Computed values

| formula | space group | case | theory | remark | result | expt. |
|---|---|---|---|---|---|---|
| tetragonal ZnBe2MgS4 | P-42m | +2% biaxial strain in the (001) plane, other dimensions held | SevenNet-0 (machine-learned potential) | without LO-TO splitting | top zone-centre optical mode 519 cm⁻¹ | - |
| PbGeAs2 | I-42d | - | optB86b-vdW | - | ΔHf 0.11 eV/atom | - |
| tetragonal In2AuBaGe | I4mm | on the lattice of BaAuAl2Ge | r2SCAN meta-GGA | - | ab-plane electron-phonon resistivity at 300 K 12.87 uOhm cm; ρc (phonon-limited, 300 K) 50.09 uOhm cm; total EPC strength λ 0.299; 300 K electron mean free path 14.20 nm | - |
| tetragonal BiAuF4 | I41/amd | - | r²SCAN+D4 | - | static dielectric constant ε0 39.2 | - |
| orthorhombic Mo4W3Ta | Pmmm | - | PET-OMat-S (machine-learned potential) | - | compression modulus 263 GPa | - |
| hexagonal BN | P-6m2 | -4.5% uniaxial strain along [1-100], other dimensions held | r²SCAN+rVV10 | without LO-TO splitting | top zone-centre optical mode 1527 cm⁻¹ | unstrained BN (hexagonal, P63/mmc): highest zone-centre phonon 1370 cm⁻¹ (Lorentz oscillator parameters from literature infrared data) |
| orthorhombic Cu2Sn3Al | Fmm2 | - | DFT-LDA | without LO-TO splitting | top zone-centre optical mode 179 cm⁻¹ | - |
| cubic CaRaBaSeO6 | F-43m | - | DFT (PBEsol) | - | shear modulus (VRH average) 71.01 GPa; polycrystalline Young's modulus (Hill) 178.1 GPa; C11 218.8 GPa; C12 71.32 GPa; C44 69.26 GPa | - |
| orthorhombic PdMo2Si3 | Amm2 | - | r2SCAN meta-GGA | - | cell volume per atom 14.0 Å3/atom | - |
| AsOBr | P4/nmm | - | SevenNet-0+D3(BJ) (machine-learned potential) | - | ΔHf -0.83 eV/atom | - |
| cubic SnFeRuZr | F-43m | - | SevenNet-0 (machine-learned potential) | - | minimum optical phonon frequency ω_min at the Γ point (imaginary modes negative) 76.84 cm⁻¹ | - |
| monoclinic VTa2ZrSi2 | Cm | - | DFT (PBEsol) | - | mean density of states in a window of roughly ±0.2 eV centred on EF 0.736 states/eV per atom; shear modulus (VRH average) 115.8 GPa; polycrystalline Young's modulus (Hill) 288.6 GPa; ρ × λ (directional average) 13.08 10⁻¹⁶ Ω m²; Hill-averaged Poisson ratio 0.246; longitudinal sound velocity vl (polycrystalline) 5.919 km s⁻¹ | - |
| orthorhombic GaAlO2Cl2 | Pmm2 | - | rVV10 | - | compression modulus 49 GPa | - |
| rhombohedral Zn3BeTe4 | R3m | - | WC | doubtful: it includes the strain energy of another functional's geometry | ΔHf -0.36 eV/atom | - |
| Zr8CN | Fm-3m | - | SevenNet-l3i5 (machine-learned potential) | - | minimum optical phonon frequency ω_min at the Γ point (imaginary modes negative) 54.56 cm⁻¹ | - |
| Zn2SiO4-III | Pnma | +4.5% shear strain between [001] and [010] | HSE06 hybrid DFT | - | minimum optical phonon frequency ω_min at the Γ point (imaginary modes negative) 70.09 cm⁻¹ | - |